Calculated properties

Q: What does GFN1-xTB (tight binding) give for GeSi$_{6}$Sn [No. 82] (superlattice with 1/1 periodicity)?
A: The cell volume per atom is 23.3 Å³ per atom.

Q: What does DFT-LDA give for Co$_{2}$GeMn$_{2}$Si [No. 164] (superlattice with 2/2 periodicity)?
A: The cell volume per atom is 10.9 Å³ per atom.

Q: What does PET-OMat-S (machine-learned potential) give for Fe$_{6}$MoW [No. 38] (superlattice with 1/1 periodicity)?
A: The cell volume per atom is 12.4 Å³ per atom.

Q: What does r²SCAN give for H$_{2}$KO$_{6}$RbS$_{2}$ [No. 2] (superlattice with 2/2 periodicity)?
A: The cell volume per atom is 14.2 Å³ per atom.

Experiment gives AgGaSe2 (I-42d) a volume of 24.26 Å³/atom (diffraction).
Q: What does optPBE-vdW give for silver gallium selenide (AgGaSe$_{2}$) [No. 115]?
A: The cell volume per atom is 26.1 Å³ per atom.

Task: estimate the r²SCAN result for ZnCd5Se2Te4 [P3m1].
Answer: cell volume per atom 32.0 Å³ per atom

Q: What does HSE give for Bi$_{2}$Cs$_{3}$K$_{2}$Rb [No. 156]?
A: The cell volume per atom is 53.1 Å³ per atom.

Task: estimate the SCAN+rVV10 result for MnCoNi2 [P4/mmm] (remark: doubtful: it relaxed to a cell whose proportions differ from the given one's by over 8%).
Answer: cell volume per atom 11.2 Å³ per atom

Task: estimate the HSE result for Zn2PN3 [Cmc21].
Answer: cell volume per atom 10.5 Å³ per atom

Q: What does r²SCAN give for Hf$_{2}$HgN [No. 194]?
A: The cell volume per atom is 16.6 Å³ per atom.

Task: estimate the PET-OMat-S (machine-learned potential) result for Hf$_{2}$RhRu [No. 123] (superlattice with 1/1 periodicity).
Answer: cell volume per atom 17.2 Å³ per atom

Q: What does HSE give for AgAuBa$_{2}$F$_{2}$O$_{4}$Sr$_{2}$ [No. 8] (superlattice with 2/2 periodicity)?
A: The cell volume per atom is 21.1 Å³ per atom.

Q: What does SevenNet-l3i5 (machine-learned potential) give for HgGeSb2 [I-42d]?
A: The cell volume per atom is 32.8 Å³ per atom.

Task: estimate the r²SCAN result for Pt$_{2}$Sb$_{2}$Sr [No. 129].
Answer: cell volume per atom 23.4 Å³ per atom

Q: What does GGA-PBEsol give for As$_{2}$PY$_{3}$ [No. 139]?
A: The cell volume per atom is 23.2 Å³ per atom.

Q: What does GGA-PBEsol give for Al$_{3}$Si$_{3}$Ta$_{4}$ [No. 13] (superlattice with 2/2 periodicity)?
A: The cell volume per atom is 15.5 Å³ per atom.

Q: What does r²SCAN give for La2AuZnSiGe [P3m1] (2 + 2 superlattice)?
A: The cell volume per atom is 23.5 Å³ per atom.

Q: What does r²SCAN give for Mg$_{3}$Se$_{2}$Te$_{2}$Zn [No. 25]?
A: The cell volume per atom is 28.8 Å³ per atom.

Q: What does DFT-LDA give for AlGaN2 [R3m] (1 + 1 superlattice)?
A: The cell volume per atom is 10.7 Å³ per atom.

Q: What does BEEF-vdW give for HfOTi [No. 10] (superlattice with 1/1 periodicity)?
A: The cell volume per atom is 14.0 Å³ per atom.

Task: estimate the BLYP result for BiO$_{3}$Y [No. 156] (superlattice with 1/1 periodicity).
Answer: cell volume per atom 15.6 Å³ per atom

Task: estimate the HSE result for HfLi2Au2Hg [Cm].
Answer: cell volume per atom 17.9 Å³ per atom

Task: estimate the r²SCAN result for diniobium carbide (Nb$_{2}$C) [No. 164].
Answer: cell volume per atom 14.1 Å³ per atom

Task: estimate the r²SCAN result for In$_{2}$Ru$_{4}$TaW [No. 166] (superlattice with 1/1 periodicity).
Answer: cell volume per atom 15.7 Å³ per atom